Computed values

Ag2PbGeO4 (Ama2, No. 40) by DFT-r2SCAN → calculated E_g 1.74 eV
YNbO4 (Cmmm), on the lattice of TiNbO4 by DFT-PBE → calculated E_g 2.47 eV [expt.: unstrained YNbO4 (C2/c): band gap 4.1 eV (powder, absorption edge and luminescence excitation)]
WMo3S8 (Imm2, No. 44), under biaxial strain of -1% in the (010) plane by vdW-DF-C09 → calculated E_g 0.79 eV
NbHfSe2Te2 (P-6m2, No. 187), external pressure of 3 GPa by DFT-r2SCAN → calculated E_g 0.00 eV
Hf5Zr2C7 (I4/mmm, No. 139), -3% (001) biaxial strain, out-of-plane dimension fixed by DFT-PBEsol → calculated E_g 0.00 eV
FeGe2 (Fmmm, No. 69) by DFT-r2SCAN → calculated E_g 0.00 eV [expt.: FeGe2 (I4/mcm): band gap 0 eV (metallic, no gap)]
Sr2MgWO6 (I4/m, No. 87) by LDA+U → calculated E_g 3.10 eV [expt.: optical gap 3.6 eV (at room temperature, from the onset of optical absorption)]
Sr2ZrTiO6 (P4/mmm, No. 123), P4/mmm-type order, 67% pairs of dissimilar atoms by PBE0 → calculated E_g 4.66 eV
BaSrTi2O6 (Pm, No. 6) by PBE0 → calculated E_g 4.40 eV [expt.: Ba0.5Sr0.5TiO3 (alloy, Pm-3m): optical gap 3.05 eV (film, spin-coated at 5500 rpm on Si(100), annealed 850 C, reflectance Tauc plot)]
Mg3CO (Cmme, No. 67), external pressure of 8 GPa by DFT (LDA) → calculated E_g 0.00 eV
MnPS3 (C2/m, No. 12) by PBE0 → calculated E_g 3.39 eV [expt.: band gap 2.94 eV (layered MPS3 structure, 5 K, optical)]
RuPdZnPb (P4mm, No. 99), under biaxial strain of +1.6% in the (001) plane by r2SCAN+rVV10 → calculated E_g 0.00 eV